Q: What does GGA-PBE give for CrTiN₂ (P4/mmm, #123) (-2% uniaxial strain along [001])?
A: The volume is 9 Å³/atom.

Q: What does MACE-MPA-0 (machine-learned potential) give for EuSnN₂ (P3m1, #156)?
A: The volume is 18 Å³/atom.

Task: estimate the PET-OMAD-S (machine-learned potential) result for GeSi₂O₆ (C222, #21) (-2.25% uniaxial strain along [001]).
Answer: volume 15 Å³/atom

Q: What does GGA-PBEsol give for Ge2STe (Cm)?
A: The volume is 23 Å³/atom.

Task: estimate the PBE+D3 result for In₂PAs (P3m1, #156).
Answer: volume 28 Å³/atom

Q: What does GGA-PBEsol give for NaLaTi₂O₆ (P4/mmm, #123)?
A: The volume is 12 Å³/atom.

Task: estimate the r²SCAN result for PtAu (Pm-3m, #221).
Answer: volume 16 Å³/atom

Q: What does GGA-PBEsol give for Hf₂WMoN₄ (C2/m, #12) (-1.2% uniaxial strain along [010])?
A: The volume is 11 Å³/atom.

Q: What does r²SCAN give for Al₂NP (R3m, #160) (+0.5% uniaxial strain along [1-100])?
A: The volume is 15 Å³/atom.

Q: What does PET-OMat-S (machine-learned potential) give for orthorhombic OsB₂?
A: The volume is 9 Å³/atom.
As measured, it has a volume of 9.14 Å³/atom (diffraction).

Q: What does PET-OMat-S (machine-learned potential) give for TiWO₅ (Amm2, #38) (-3% biaxial strain in the (100) plane)?
A: The volume is 13 Å³/atom.

Task: estimate the non-SCC DFTB (tight binding) result for SiO₂ (P6₃22, #182) (+2.4% biaxial strain in the (10-10) plane).
Answer: volume 15 Å³/atom
In experiments on unstrained SiO2 (P3221), the volume is 12.57 Å³/atom (diffraction).

Task: estimate the r²SCAN result for WRu (P-6m2, #187).
Answer: volume 15 Å³/atom

Q: What does GGA-PBEsol give for TiSiC2 (P3m1) (P3m1 order with 12% unlike pairs)?
A: The volume is 12 Å³/atom.

Task: estimate the AM05+SOC result for cubic HfO2 (Fm-3m).
Answer: volume 11 Å³/atom
In the lab, it shows a volume of 11.15 Å³/atom (diffraction).

Q: What does MACE-MPA-0 (machine-learned potential) give for PtNi₃Si₄ (Pm, #6) (+0.5% biaxial strain in the (001) plane)?
A: The volume is 13 Å³/atom.